Calculated properties

Q: What does PBE give for a (11-20)-oriented rhombohedral GeSiCSn surface in R3m (film 3.8 angstroms in thickness)?
A: The conduction band minimum below the vacuum level is 4.0 eV.

Task: estimate the LDA result for an ultrathin sheet of α-GeS (2 monolayers).
Answer: conduction band minimum below the vacuum level 3.9 eV
Measurements on GeS (Pnma) find an electron affinity of 4.11 eV (photoemission ionisation energy minus band gap).

Task: estimate the PBE result for a (100)-oriented monoclinic ordered W0.2Mo0.8 surface in C2/m (film 12.9 angstroms in thickness).
Answer: surface energy γ 3.0 J/m²

Q: What does PET-OMAD-S (machine-learned potential) give for orthorhombic Sr4PdPb in Pmn2_1?
A: The bulk modulus B0 is 24 GPa.

Task: estimate the PBE+rVV10L result for an ultrathin sheet of orthorhombic Sb2Se3 in Pnma (1 monolayer).
Answer: conduction band minimum below the vacuum level 4.4 eV
As measured, Sb2Se3 (Pnma) has an electron affinity of 4.15 eV.

Task: estimate the PBE result for zincblende ScN.
Answer: average volume per atom 15 Å³ per atom
Measurements on ScN (Fm-3m) find a volume of 10.94 Å³/atom (diffraction).

Task: estimate the PBE+D3(BJ) result for an ultrathin sheet of monoclinic ordered Hf0.5Zr0.5Se3 in Pm (1 monolayer) (remark: doubtful).
Answer: conduction band minimum below the vacuum level 5.0 eV

Task: estimate the PBEsol result for orthorhombic Hf3Ge4Si2 in C222.
Answer: electronic DOS in a window of about ±0.4 eV centered on the Fermi energy 0.363 states/eV per atom

Task: estimate the PBE result for Ge substituting for In in InAl2GaO6 in R3 (1 in 4).
Answer: net spin magnetization integrated over the cell 0.924 μ_B and highest spin magnetic moment among all atomic sites 0.274 μ_B

Q: What does PBE give for neutral antisite Zr on the Pb sublattice in orthorhombic ordered PbZr0.5Ti0.5O3 in Pmm2 (supercell of 30 atoms) (remark: doubtful: the moment doesn't fit the electron count, so bands are partly filled on this k-mesh)?
A: The calculated largest eigenvalue gap in the neighborhood of the Fermi level is 2.956 eV and the calculated energy gap between occupied and unoccupied states is 0.000 eV.

Q: What does PBE+D3(BJ) give for monoclinic ordered AlP0.875Sb0.125 in Cm?
A: The formation energy per atom is -0.5 eV per atom.

Task: estimate the PBEsol result for an ultrathin sheet of monoclinic PbSnO2 in P2_1/m (2 monolayers).
Answer: IP 4.1 eV

Q: What does r2SCAN give for a neutral O vacancy (site 2 of 4) in Al2SiO5 in Pnnm (32-atom cell)?
A: The largest displacement of a host atom is 0.311 angstrom.

Q: What does r2SCAN give for a (110)-oriented B1 NaCl surface (film 8.0 angstroms in thickness)?
A: The IP is 6.7 eV.
When NaCl (Fm-3m) is measured, the ionisation energy is 8.54 eV (photoelectric threshold).

Q: What does SevenNet-0 (machine-learned potential) give for the (001) surface of Pd in Fd-3m (8.4 Å film)?
A: The surface energy γ is 1.5 J/m².
As measured, Pd (fcc, Fm-3m) has a mean surface energy of 2.1 J/m².

Q: What does PBEsol give for a (10-10)-oriented hexagonal WC surface in P6_3/mmc (film 5.1 angstroms in thickness)?
A: The electronic DOS in a window of about ±0.2 eV centered on the Fermi energy is 0.748 states/eV per atom.